ordered Cu5Sn0.5Ge0.5 [C2/m] (at 1.5 GPa) was studied in r²SCAN, where its unit-cell edge length a equals 7.597 angstrom, its b-axis length equals 7.595 angstrom, its lattice parameter c equals 5.523 angstrom, its density equals 9.165 g/cm3, its avg. NN distance rNN equals 2.521 angstrom and its d_min(Sn–first shell) equals 2.615 angstrom. Within r²SCAN, CoB [Pnma] (+1.6% biaxial strain in the (001) plane) is found to have a unit-cell edge length a of 5.195 angstrom, a b-axis length of 3.093 angstrom, a lattice parameter c of 3.832 angstrom, a density of 7.522 g/cm3, an avg. NN distance rNN of 1.954 angstrom and a d_min(B–first shell) of 1.849 angstrom. Measurements on CoB (Pnma) find a = 5.25, b = 3.042, c = 3.956 Å (powder X-ray diffraction, on the paper's own axes). Measurements on unstrained CoB (Pnma) find a density of 7.25 g/cm³ (291 K). Within r²SCAN, LiAlO2 [P41212] is found to have a unit-cell edge length a of 5.160 angstrom, a lattice parameter c of 6.243 angstrom, a density of 2.634 g/cm3 and an avg. NN distance rNN of 1.801 angstrom. When it is measured, a = 5.159, c = 6.27 Å (345 K, diffraction) and the density is 2.55 g/cm³ (γ). Within r2SCAN+D3(BJ), Zr3S3SeTe2 [Cm] is found to have a unit-cell edge length a of 6.392 angstrom, a b-axis length of 11.06 angstrom, a lattice parameter c of 6.960 angstrom, a density of 4.925 g/cm3, an avg. NN distance rNN of 2.654 angstrom and a conventional unit-cell parameter β of 105.1 °.